Simulation summary

Formula, Space group, Case, Method, Remark, Result, experiment
CuPt-ordered GaInAs2, R3m, "(11-20) surface, 4.2 Å film", r2SCAN, -, γ_surf 0.48 J/m^2, -
η2-AlCu, C2/m, "neutral Cu-on-Al antisite (next to 5 Al and 6 Cu), 30-atom cell", PBEsol+D3(BJ), -, N(E) within ~0.4 eV of EF 0.220 states/eV per atom, -
ordered Mg0.2Zn0.8O, I-4, -, PBE, -, electron band mass 0.20 m_e, -
bcc Fe, Im-3m, -, AM05, -, magnetic moment 2.16 μB per atom, saturation moment per atom 2.22 μB (ground state)
Si4GeC3, P-43m, "Al_{Si} center, 1 in 16", PBEsol, -, N(E) within ~0.4 eV of EF 0.192 states/eV per atom, -
sodium hexafluorophosphate, Fm-3m, "(001) surface plane, 7.8 Å film", PBE0@PBE, -, theoretical electronic band gap 10.31 eV, -
BeSiCO, Pmm2, "P substituting for C, 1 in 8", PBEsol, -, lattice constant a 3.041 Å; lattice constant b 3.063 Å; length of lattice vector c 4.000 Å; average nearest-neighbor distance at the 4-coordinate dopant site 2.076 Å; relative change in volume per atom 4.545 %, -
hexagonal close-packed titanium, -, "(0001) surface plane, 4.6 Å film", MEAM (force field), -, γ_surf 2.03 J/m^2, Ti (P63/mmc): mean surface energy 1.7 J/m²
β-germanium(IV) nitride, -, "(0001) surface plane, 6.2 Å film", PBEsol+D3(BJ), -, IP 6.03 eV, -
SnPbCs2BrCl5, I4mm, -, r2SCAN, -, formation enthalpy -1.66 eV/atom, -
ordered Al0.25In0.75P0.5As0.25Sb0.25, Cm, -, PBE, doubtful: it includes the strain energy of another functional's geometry, formation enthalpy -0.23 eV/atom, -
IrNiSi2, Pmn21, "(100) surface plane, 6.9 Å film", PBEsol, -, vacuum work function 4.96 eV, -
beta-tin(IV) nitride, -, "(0001) surface plane, 5.2 Å film", PBEsol, -, CBM depth below vacuum 5.61 eV, -
NiLaBN, P4/nmm, "(001) surface plane, 22.1 Å film", LDA, doubtful: it includes the strain energy of another functional's geometry, γ_surf 1.13 J/m^2, -
Ni2Co3Si10, C2/m, -, PBE, -, shortest interatomic distance 2.301 Å, -
LiHg3, P63/mmc, "Ni substituting for Li, 1 in 6", PBEsol, -, N(E) within ~0.4 eV of EF 0.304 states/eV per atom, -
ordered AlAs0.25Sb0.75, Cm, "(010) surface plane, 4.3 Å film", PBEsol, -, average nearest-neighbor distance 2.522 Å; slab thickness between the outermost nuclei 2.872 Å; shortest interatomic distance 2.403 Å, -
Ru2VTa, P4/mmm, "(110) surface plane, 6.2 Å film", PBE, -, N(E) within ~0.2 eV of EF 1.039 states/eV per atom, -
ordered TaW0.5Mo0.5N2, Cm, -, BLYP, -, theoretical electronic band gap 0.00 eV, -
LiPS3, C2/m, "(110) surface plane, 11.3 Å film", MACE-MPA-0 (machine-learned potential), -, γ_surf 0.04 J/m^2, -
Au2AgSn, P-6m2, -, PBEsol, -, average volume per atom 21.1 Å3/atom, -
Ru3IrO8, C2/m, "neutral O vacancy (site 3 of 3), 24-atom cell, from the pure elements", SevenNet-0 (machine-learned potential), -, energy of formation 3.48 eV, -
CuS2, Pnnm, "(100) surface, 4.7 Å film", PBE, -, N(E) within ~0.2 eV of EF 0.653 states/eV per atom, -
ordered GaTe0.5Se0.5, P-6m2, "Vac_{Ga}^× center (next to 1 Ga and 3 Se), 32-atom cell, from the pure elements", SevenNet-0+D3(BJ) (machine-learned potential), -, energy of formation 1.82 eV, -
B1 carborundum, -, "(001) surface plane, 4.1 Å film", PBE+D3, doubtful: it includes the strain energy of another functional's geometry, γ_surf 1.82 J/m^2, "SiC (hexagonal, P63mc): mean surface energy 3 J/m²"
HgCdBeSe3, P3m1, "(11-20) surface plane, 6.1 Å film", PBEsol, -, γ_surf 0.23 J/m^2, -
delta′-niobium mononitride, -, "O_{N} center, 1 in 18", PBE, -, lattice constant a 2.981 Å; length of lattice vector c 5.587 Å; average nearest-neighbor distance at the 6-coordinate dopant site 2.254 Å; relative change in volume per atom 0.283 %, -
AgAl, R-3m, "(0001) surface, 9.0 Å film", PBEsol, doubtful, N(E) within ~0.2 eV of EF 0.359 states/eV per atom, -
stolzite (lead(II) tungstate), -, "(001) surface plane, 5.8 Å film", LDA, -, "theoretical direct gap Eg,dir 2.679 eV", bulk PbWO4 (I41/a): optical gap 4.3 eV (exciton peak from polarized reflectivity)
AlGaNAs, P3m1, "(11-20) surface plane, 3.6 Å film", LDA, -, IP 5.69 eV, -
O3-sodium cobalt oxide, R-3m, -, PBEsol, doubtful, theoretical electronic band gap 0.83 eV, -
Mg3Cs3Br5Cl4, P-1, -, r2SCAN, -, theoretical electronic band gap 4.92 eV, -